First-principles data

PtSi [#198] by vdW-DF-cx => atomic volume 15.0 A^3/atom; vs experiment: PtSi (Pnma): volume = 14.79 Å³/atom (diffraction)
Cs2ZrF4Br2 [#123], -1% uniaxial strain along [001] by DFT (PBEsol) => atomic volume 25.2 A^3/atom
SbGaS2Te [Imm2] by PET-OMAD-S (machine-learned potential) => atomic volume 29.5 A^3/atom
TaAl [#65] by revTPSS => atomic volume 16.4 A^3/atom